Calculated properties

LDA (VWN) run on B2 CoAl [Pm-3m], at a pressure of 3 GPa finished: electronic DOS in a window of about ±0.2 eV centered on the Fermi energy = 0.399 states/eV per atom, mean magnitude of the group velocity on the Fermi surface = 3.030 10⁵ m/s
revTPSS run on Li2ClF [P4/mmm] finished: minimum optical phonon frequency ω_min at the Γ point (imaginary modes negative) = -247.2 cm-1
DFT-PBEsol run on YPtMg [P-62m] finished: electronic DOS in a window of about ±0.2 eV centered on the Fermi energy = 0.749 states/eV per atom
DFT (r2SCAN) run on MoReS4, free-standing 2D crystal, biaxial in-plane strain ε = +1.6% finished: electronic DOS in a window of about ±0.2 eV centered on the Fermi energy = 0.477 states/eV per atom, strain-induced change in total energy = 2.205 meV atom⁻¹, mean in-plane 2D stress (positive = tensile) = 0.860 N/m
HSE06@PBE run on ordered Sn0.5Si0.5Se2 [C2], -4.5% biaxial strain parallel to (010), zero out-of-plane strain finished: computed Eg^dir = 1.610 eV
HSE06@PBE run on ordered MoS0.75Se1.25 [Pm], uniaxial strain ∥ [100]: -0.5% finished: computed Eg^dir = 1.591 eV
DFT-PBE run on KCaF3 [Pm-3m] (remark: without LO-TO splitting) finished: highest Γ-point phonon frequency = 402 cm-1
DFT (r2SCAN) run on PdTe2 [P-3m1], at 2 GPa finished: electronic DOS in a window of about ±0.2 eV centered on the Fermi energy = 0.463 states/eV per atom, mean magnitude of the group velocity on the Fermi surface = 6.878 10⁵ m/s, melting point = 1047 K [experiment: PdTe2 (P-3m1) at ambient pressure: melting point = 1025 K]
SevenNet-0 (machine-learned potential) run on rock-salt SrSe [Fm-3m], +1.2% uniaxial strain along [001] finished: volume per atom = 31.5 Å^3/atom [experiment: unstrained SrSe (Fm-3m): volume = 30.23 Å³/atom (diffraction)]
DFT (LDA) run on TlAlCl4 [I4/mcm] finished: computed energy band gap = 3.34 eV
DFT (LDA) run on YScAlN3 [I4mm] finished: volume per atom = 11.4 Å^3/atom
DFT-PBE run on ordered Ga0.5Al0.5As [P3m1] finished: crystal density = 4.327 g cm⁻³, mean nearest-neighbor separation = 2.483 Å, cell parameter a = 4.049 Å, c = 19.99 Å, mean As-site bond distance (CN = 4) = 2.486 Å